formula & symmetry & case & lab value & functional & remark & calculated smallest direct gap [eV] \\
\hline
PbHfS3 & Pnma & - & - & HSE06@PBE & - & 2.422 \\
wurtzite AlAs & P63mc & (10-10) surface, 14.0 Å film & bulk AlAs (F-43m): smallest direct gap = 3.0 eV (298 K) & HSE06@PBE & - & 2.306 \\
HfO2 & Pca21 & (100) surface, 7.8 Å film & bulk HfO2 (phase not stated): smallest direct gap = 5.9 eV & LDA & - & 3.936 \\
(11$\bar{2}$0)-oriented Cd$_{5}$SeTe$_{4}$ surface & R3m & t$_{film}$ = 9.1 Å & bulk Cd5SeTe4 (alloy, F-43m): band gap = 1.43 eV (photoluminescence) & PBEsol & - & 1.362 \\
(010)-oriented SnGeSi$_{4}$ surface & Imm2 & 6.1 Å layer with hydrogen surface passivation & - & PBE & - & 1.094 \\
BiSb$_{5}$Te$_{9}$ & Cm & 2D form, 2 ML & - & r2SCAN+D3(BJ) & - & 0.660 \\
MoCrO$_{5}$S & Pm & 2D form, 1-layer & - & PBE & doubtful & 1.357 \\
(100)-oriented KC surface & Immm & t$_{film}$ = 4.7 Å & - & PBE+D3(BJ) & - & 2.739 \\
monoclinic GaTe & C2/m & 2D form, 2 ML & GaTe (C2/m): band gap = 1.67 eV (nanostructure, 4 layers, room-temperature photoluminescence peak) & HSE06@PBE & - & 1.841 \\
(11$\bar{2}$0)-oriented PbAl$_{2}$HfO$_{6}$ surface & P$\bar{3}$m1 & t$_{film}$ = 5.2 Å & - & HSE06 & - & 3.115 \\
Cs$_{2}$BrCl & R$\bar{3}$m & - & - & HSE06@PBE & - & 5.780 \\
Nb2CO2Se & P21 & (100) surface, 16.3 Å film & - & HSE06@PBE & - & 1.611 \\
Al$_{2}$SbP & R3m & - & - & HSE06 & - & 1.182 \\
Hg2ZnSeTe2 & Imm2 & (100) surface, 8.8 Å film & - & HSEsol & - & 1.382 \\
GeSb2SeTe3 & R3m & - & - & HSE06 & doubtful: the k-points may have missed a band edge, or a crossing of bands & 0.337 \\
orthorhombic GeS & - & 2D form, 2 ML & bulk GeS (Pnma): smallest direct gap = 1.7 eV (single crystal, 20 K, photoreflectance) & HSE06@PBE & - & 2.148 \\